Computed values

Bi2O2S in I4/mmm, on the lattice of Bi2O2Se | r2SCAN+D4 | calculated minimum direct band gap: 1.870 eV
Ba₃ZrSn₂O₉ in P-3m1 | PBE | calculated minimum direct band gap: 3.041 eV
hafnium trisulphide, 2D form, in-plane εxx = εyy = +2.4% | HSE06 | calculated minimum direct band gap: 2.101 eV
willemite-II trisilicon tetranitride, (111) in-plane biaxial strain of +1%, no out-of-plane cell relaxation | PBE+D3 | calculated minimum direct band gap: 4.098 eV; vs experiment: unstrained Si3N4 (c (cubic), Fd-3m): band gap 4.8 eV
HgMg₃S₃Se in P3m1 | PBE0@PBE | calculated minimum direct band gap: 2.334 eV
3R-MoS2 in R3m, +0.8% uniaxial strain along [11-20] | HSE06 | calculated minimum direct band gap: 2.214 eV
vacancy-ordered double perovskite Cs2PtCl6 in Fm-3m | WC | calculated minimum direct band gap: 1.929 eV; vs experiment: optical gap 2.16 eV (powder)
BaPbHf₂O₆ in P4/mmm | HSE06 | calculated minimum direct band gap: 4.828 eV
K₂IBr in P4/mmm | GW (G₀W₀@PBE) | calculated minimum direct band gap: 6.323 eV
lanthanum lutetium oxide in P3m1 | PBEsol | calculated minimum direct band gap: 4.364 eV; vs experiment: LaLuO3 (Pnma): optical gap 5.6 eV (at an unstated temperature, on a single crystal)
Ba2SnPbO6 in Fm-3m | HSE06 | calculated minimum direct band gap: 0.310 eV
lithium metaniobate in Amm2 | PBE0@PBE | calculated minimum direct band gap: 5.872 eV; vs experiment: LiNbO3 (R3c): smallest direct gap 4.12 eV (optical absorption)
YSc₄AlN₆ in Pm | PBEsol (remark: doubtful: the gap is so narrow that the bands may be crossed or inverted) | calculated minimum direct band gap: 0.092 eV
Y₂Sc₂AlIn₃N₈ in P2, under uniaxial strain of +0.75% in the [001] direction | B3LYP | calculated minimum direct band gap: 2.499 eV
cubic trilithium bismuthide in Fm-3m | HSE06@PBE | calculated minimum direct band gap: 1.575 eV
cubic BaTiO3 in Pm-3m, at 3 GPa | HSE06 | calculated minimum direct band gap: 3.180 eV; vs experiment: BaTiO3 (Pm-3m) at ambient pressure: band gap 3.41 eV (thermal gap from high-temperature equilibrium conductivity (above 600 C), conductivity minimum vs PO2)
YLuAl₂O₆ in P-3m1, (0001) plane strained biaxially by -1.6% | HSE06@PBE | calculated minimum direct band gap: 5.823 eV
cubic perovskite caesium calcium chloride, (110) plane strained biaxially by -3% | HSEsol | calculated minimum direct band gap: 6.694 eV
MgZn₅O₆ in Cm, (001) plane strained biaxially by +1.6% | HSE06@PBE | calculated minimum direct band gap: 2.717 eV
Nb2O5 in P2/m | LDA | calculated minimum direct band gap: 2.498 eV; vs experiment: Nb2O5 (orthorhombic, Pbam): band gap 3.5 eV
InGaAlAs₃ in Pmm2, +1.5% axial strain along [001] at fixed cross-section | PBEsol | calculated minimum direct band gap: 0.349 eV
ZrTiS₄ in P4/nbm, P4/nbm before relaxation | PBE0 | calculated minimum direct band gap: 1.889 eV
GaAlN₂ in P3m1, (0001) plane strained biaxially by +1% | GW (G₀W₀@PBEsol) | calculated minimum direct band gap: 4.219 eV
Sc₂GaAlO₆ in P-6m2, under uniaxial strain of +0.8% in the [0001] direction | HSE06 | calculated minimum direct band gap: 5.094 eV
InGaAl₂N₄ in P-42m | HSE06@PBE | calculated minimum direct band gap: 3.117 eV
HfTeF₂ in P4/mmm | B3LYP | calculated minimum direct band gap: 0.992 eV
ZnCdGeSiO6 in R3 | PBE0@PBE | calculated minimum direct band gap: 5.172 eV
WGe₂SiO₈ in P3 | LAK | calculated minimum direct band gap: 3.228 eV
In2GaAlO6 in R3, +3% uniaxial strain along [0001] | HSE06@PBE | calculated minimum direct band gap: 3.373 eV
TiOS in F-43m | WC (remark: doubtful: the gap is so narrow that the bands may be crossed or inverted) | calculated minimum direct band gap: 0.603 eV
MoWO₆ in P4mm, under uniaxial strain of +3% in the [100] direction | HSE06@PBE | calculated minimum direct band gap: 1.769 eV
HgCdSTe in P3m1, under uniaxial strain of +0.75% in the [11-20] direction | HSE03 (remark: doubtful: the step to a band edge, which was taken from another method's bands, may not hold here) | calculated minimum direct band gap: 0.174 eV